First-principles data

According to HSE06, Cd2Zn3S4Se in I-4m2 has a computed smallest direct gap of 2.285 eV and a hole mass (harmonic mean over directions) of 0.434 m_e.
According to HISS+SOC, Ge6S2Se3Te in C2/m (remark: doubtful: the gap is so narrow that the bands may be crossed or inverted) has a computed smallest direct gap of 0.105 eV.
At the HSE03 level, CdHgS2 in Pmc21 shows a computed smallest direct gap of 1.091 eV.
At the HSE06 level, ZnGa2SnN4 in I-42m (lattice fixed to that of ZnGa2GeN4) shows a computed smallest direct gap of 2.415 eV.
At the HSE06+D3(BJ) level, Sb2SSeTe in P21/m shows a computed smallest direct gap of 0.642 eV.
According to HSE06, Be2Zn5S4Se3 in R3m has a computed smallest direct gap of 2.878 eV.
According to r2SCAN, K4CdAs2 in R-3m has a computed smallest direct gap of 1.117 eV.
At the B1WC level, Th3P4 in R-3m shows a computed smallest direct gap of 0.370 eV. In the lab, Th3P4 (I-43d) shows a band gap of 0.44 eV (experimental value quoted from Schoenes et al.).
According to rVV10, 2H-WS2 (shear strain of +2.25% between the [0001] and [1-100] directions) has a computed smallest direct gap of 1.698 eV. As measured, WS2 (P63/mmc) has a smallest direct gap of 1.97 eV (roughly, as the A exciton's energy, at an unstated temperature, by spectroscopic ellipsometry, on exfoliated multilayer flakes).
According to DSH, TiGeO4 in Cmmm (-1.5% uniaxial strain parallel to [001]) has a computed smallest direct gap of 3.789 eV.
At the DD-PBE0 level, sphalerite (ZnS) shows a computed smallest direct gap of 3.393 eV. Measurements on it find a band gap of 3.66 eV (zincblende, 300 K, direct).
According to HISS, YLuO3 in Pnma (+4.5% biaxial strain in the (001) plane, other dimensions held) has a computed smallest direct gap of 6.399 eV.
At the HSE06 level, SnGe3O6 in R3 (at 1 GPa) shows a computed smallest direct gap of 4.335 eV.
According to M06-HF, CdAs2 in I4122 has a computed smallest direct gap of 5.366 eV.
According to PBEsol, Hf3PbO8 in P-43m has a computed smallest direct gap of 2.377 eV.
According to HSE06, Mo3Ge4Si2 in C222 (lattice fixed to that of Ta3Ge4Si2) has a computed smallest direct gap of 0.699 eV.
At the vdW-DF2 level, InSe in Pnnm shows a computed smallest direct gap of 1.260 eV. As measured, InSe (rhombohedral, R3m) has a smallest direct gap of 1.35 eV.
At the rVV10 level, HgF in I4/mmm shows a computed smallest direct gap of 2.138 eV.
According to r2SCAN+D3(BJ)-ATM, MgZnSc4O8 in R3m (lattice fixed to that of MgZnGa4O8) has a computed smallest direct gap of 4.359 eV.
At the BEEF-vdW level, Zn5S3Te2 in Imm2 shows a computed smallest direct gap of 0.678 eV.
According to DD-RSH-CAM, GaAl3As3Sb in Cm has a computed smallest direct gap of 1.807 eV.
According to HSE06, YTeF in P-6m2 has a computed smallest direct gap of 1.443 eV.
According to HSE06, PbGeO4 in I-4m2 (lattice fixed to that of SnGeO4) has a computed smallest direct gap of 2.790 eV.
According to r2SCANh, SrAgAsO4 in Cmcm has a computed smallest direct gap of 3.674 eV.